DFT results

| formula | space group | system | theory | remark | result | experimental value |
|---|---|---|---|---|---|---|
| Sr(VO)2(PO4)2 | Fdd2 | - | r²SCAN+DMFT at 600 K with no U on the anions, paramagnetic, at long wavelengths | - | long-wavelength refractive index from DMFT 1.98 | - |
| Sc2(CN2)3 | R-3c | - | Boltzmann equation in r²SCAN | - | proportion of κ<sub>L</sub> due to wave-like phonon tunnelling at 300 K (Boltzmann equation, r2SCAN) 9.97 %; κ<sub>L</sub>,max/κ<sub>L</sub>,min (r2SCAN, 300 K) 1.56; lowest directional κ<sub>L</sub> at 300 K (r2SCAN) 4.11 W/mK; mean fractional phonon linewidth ⟨Γ/ω⟩ at T = 300 K from r²SCAN 2.2 %; average lattice thermal conductivity at 300 K from the Boltzmann transport equation with r2SCAN 4.89 W/mK | - |
| ZrNiIr | Imma | - | r²SCAN | - | shear modulus G 97 GPa; Young's modulus (Y) 254 GPa | - |
| orthorhombic GaHf<sub>3</sub>O | Cmcm | wavelength: 555, thickness: 200 | GGA-PBEsol | - | minimum plasma energy over polarizations 2.16 eV; plasma frequency anisotropy ω<sub>p</sub>,mid/ω<sub>p</sub>,max along the principal axes 0.59; reflectance (555 nm) 49 %; negative of the ratio of the real to the imaginary part of the permittivity at 555 nm 0.00; lightness L* 75.5; a* (+ red, − green) -3 | - |
| hexagonal BHf<sub>5</sub>Sb<sub>3</sub> | P6<sub>3</sub>/mcm | - | r²SCAN | - | mass per unit volume 12.09 g/cm³; energy relative to the most stable decomposition products -10 meV/atom; atomization energy per atom 5.75 eV/atom; density of states at the Fermi level 0.29 per eV per atom | - |
| cubic AgBr<sub>6</sub>Cs<sub>2</sub>Nd(111) slab | Fm-3m | - | r²SCAN+rVV10 | 4f levels left out | IP 6.15 eV | - |
| Sc<sub>2</sub>Se<sub>4</sub>Zn spinel | - | - | r²SCAN | - | shear modulus G 30 GPa; Young's modulus (Y) 78 GPa | - |
| Zn2SnSe4 | I-42m | - | r²SCAN | - | ΔE<sub>f</sub> -0.65 eV/atom | - |
| hexagonal Ge<sub>2</sub>LaNi<sub>3</sub>(10-13) slab | P6<sub>3</sub>/mmc | ISPIN = 1 | r²SCAN | - | γ<sub>surf</sub> 1.49 J m⁻² | - |
| orthorhombic InScTe<sub>3</sub> | Cmc2<sub>1</sub> | - | r²SCAN+rVV10 | - | lattice thermal conductivity κ<sub>a</sub> at 300 K from r2SCAN BTE calculations 4.10 W/mK; lattice thermal cond. κ<sub>latt</sub> ∥ b (T = 300 K, r2SCAN, Boltzmann eq.) 0.64 W/mK; MFP below which phonons contribute 50% of κ<sub>lat</sub> at 300 K (r²SCAN, BTE) 52.8 nm; τ<sub>4ph</sub>⁻¹/τ<sub>tot</sub>⁻¹ for heat-carrying modes (r2SCAN-BTE, T = 300 K) 11.2 %; maximum directional lattice thermal conductivity at 300 K from the Boltzmann transport equation with r2SCAN 4.10 W/mK | - |
| orthorhombic O<sub>5</sub>SrTi<sub>2</sub> | Cmcm | - | HSE06, on the structure from r²SCAN, of the electrons alone, at long wavelengths | - | Δn (HSE06) 0.053; n<sub>HSE06</sub> 2.171 | - |
| monoclinic BiCa<sub>2</sub>O<sub>6</sub>Sc | P2<sub>1</sub>/c | temperature: 300 | HSE06 | - | c-axis lattice thermal conductivity at 300 K from the Boltzmann transport equation with HSE06 4.31 W/mK | - |
| rhombohedral LiPF<sub>6</sub> (lithium hexafluorophosphate) | R-3 | - | HSE06 | - | calculated direct band gap 10.97 eV | - |
| Cu2MgSiTeS3 | Cm | - | r²SCAN | - | B<sub>0</sub> 70 GPa | - |
| monoclinic AsP<sub>3</sub>Sn<sub>2</sub>Zn<sub>2</sub> | C2 | - | Boltzmann equation in the hybrid HSE06 | - | off-diagonal fraction κ<sub>OD</sub>/κ<sub>L</sub> at 300 K from phonon Boltzmann transport at the HSE06 level 0.26 %; ratio of maximum to minimum directional lattice thermal conductivity at 300 K from the Boltzmann transport equation with HSE06 1.19; lattice thermal conductivity along the least conductive direction at 300 K (BTE, HSE06) 23.41 W/mK; mean relative phonon linewidth at 300 K (BTE, HSE06) 0.61 %; average lattice thermal conductivity at 300 K (HSE06) 25.73 W/mK | ZnSnP1.5As0.5 (alloy, I-42d): thermal conductivity 2.2 W/(m K) (300 K, flash thermal diffusivity) |
| trigonal La<sub>3</sub>SSb<sub>2</sub> | P-3m1 | - | r²SCAN+rVV10 | - | net spin moment 0.00 μ_B/atom | - |
| orthorhombic PdSr | Cmcm | - | phonons alone in r²SCAN, at 300 K | - | r2SCAN electron mean free path at 300 K, including any spin-orbit correction 30.2 nm; ρ<sub>ph</sub>(300 K) from r2SCAN with any SOC correction 26.97 uOhm cm | - |
| chalcopyrite BeGeP<sub>2</sub> | - | - | the Bethe-Salpeter equation for an X-ray absorption spectrum (on r²SCAN's bands) | - | BSE absorption cross-section at the first P K-edge peak 0.30 Mb | - |
| hexagonal AuNa<sub>2</sub>Sn<sub>3</sub> | P6<sub>3</sub>/mmc | - | r²SCAN | - | ΔE<sub>f</sub> -0.32 eV/atom | - |
| cubic boron arsenide | F-43m | - | ensemble Monte Carlo (on r²SCAN's valleys corrected by HSE06) | with couplings borrowed from higher states | drop in electron drift velocity from its peak to its value at twice the peak field 4 %; maximum of the electron velocity–field curve 1.03 10⁷ cm/s; electric field to reach 90% of the maximum electron drift velocity 33 kV/cm; Monte Carlo electron mobility along the field 1000 cm²/Vs; average electron energy at 100 kV/cm 0.318 eV; average electron velocity over the first 50 nm at 100 kV/cm 1.45 10⁷ cm/s | - |
| trigonal As<sub>2</sub>Ge<sub>2</sub>Te<sub>5</sub>(0001) slab | P-3m1 | - | r²SCAN+rVV10 | - | γ<sub>surf</sub> 0.17 J m⁻² | - |
| Dy$_{2}$CO | C2/c | - | r²SCAN | - | mass per unit volume 9.67 g/cm³; energy relative to the most stable decomposition products -32 meV/atom; density of states at the Fermi level 0.08 per eV per atom | - |
| rhombohedral Co<sub>3</sub>Fe<sub>4</sub> | R-3m | - | r²SCAN | - | B<sub>0</sub> 196 GPa | - |
| monoclinic indium niobate | - | - | r²SCAN+rVV10 | - | B<sub>0</sub> 185 GPa | bulk modulus 179 GPa (powder, synchrotron X-ray diffraction under pressure) |
| ScGaO3 | Pna21 | - | r²SCAN+rVV10 | - | mass per unit volume 4.81 g/cm³; energy relative to the most stable decomposition products 25 meV/atom; atomization energy per atom 6.17 eV/atom | - |
| Ge<sub>2</sub>MgO<sub>7</sub>Sr<sub>2</sub> melilite | - | - | r²SCAN | - | ion-clamped dielectric constant (r²SCAN) 2.91 | - |
| orthorhombic Al<sub>2</sub>GeN<sub>4</sub>Zn | Pmn2<sub>1</sub> | - | G0W0 from r²SCAN (with r²SCAN's spin-orbit coupling added) | - | calculated spin-orbit-corrected G0W0 minimum direct gap 4.90 eV; calculated ΔE<sub>g</sub> (direct minus fundamental, SOC-corrected G0W0) 0.00 eV | - |
| monoclinic Mo<sub>4</sub>Nb<sub>5</sub>Ta<sub>2</sub> | C2/m | - | r²SCAN | - | ΔE<sub>f</sub> -0.13 eV/atom | - |
| spinel magnesium indium sulfide | - | - | a fit to the RPA's screening (on r²SCAN's bands) | - | range-separation parameter of the model dielectric function 1.25 Å⁻¹ | - |
| rhombohedral HgS<sub>5</sub>Zn<sub>4</sub> | R3m | - | derived from AMSET without the carriers' screening of phonons (r²SCAN's bands fitted to HSE06's, with spin-orbit coupling), and from the phonons' Boltzmann equation (r²SCAN+rVV10) | - | dimensionless figure of merit at 600 K, optimized over hole concentration, with the phonon thermal conductivity scaled from 300 K 0.204 | - |
| orthorhombic AgRb<sub>2</sub>S<sub>4</sub>V | Fddd | - | r²SCAN | - | mass per unit volume 3.33 g/cm³; energy relative to the most stable decomposition products -30 meV/atom; atomization energy per atom 3.74 eV/atom | - |
| rhombohedral Ag<sub>3</sub>Al<sub>4</sub> | R-3m | - | LDA | - | mass per unit volume 6.48 g/cm³; energy relative to the most stable decomposition products 32 meV/atom; density of states at the Fermi level 0.29 per eV per atom | - |